Simulation summary

Al2S2Se (I4_1md, No. 109) by PBEsol (remark: without LO-TO splitting) -> highest phonon wavenumber at q = 0 (without LO–TO splitting) 499 1/cm
Ag2CdSe4 (I4_1/a, No. 88), at a pressure of 4 GPa by r²SCAN+rVV10 (remark: doubtful: the cell's symmetry or starting geometry may have kept it from a lower structure) -> mean atomic volume 21.3 Å³ per atom
Zn4SeTe3 (P4/mmm, No. 123) by r2SCAN -> formation energy per atom -0.28 eV per atom
cadmium titanium oxide (CdTiO3) (R3c, No. 161) by r2SCAN -> mean atomic volume 11.3 Å³ per atom; vs lab value: CdTiO3 (Pna21): volume 11.03 Å³/atom (diffraction)
In2Pd3Zn (P4/mmm, No. 123) by MS-B86bl -> mean atomic volume 16.3 Å³ per atom
ZrSn2S4Se2 (P3m1, No. 156) by r²SCAN+D3(BJ) (remark: without LO-TO splitting) -> highest phonon wavenumber at q = 0 (without LO–TO splitting) 349 1/cm
YInO3 (Pnma) by r2SCAN -> formation energy per atom -2.82 eV per atom
K2YO6Cl (Fm-3m) by HSE06 -> calculated smallest direct gap 2.598 eV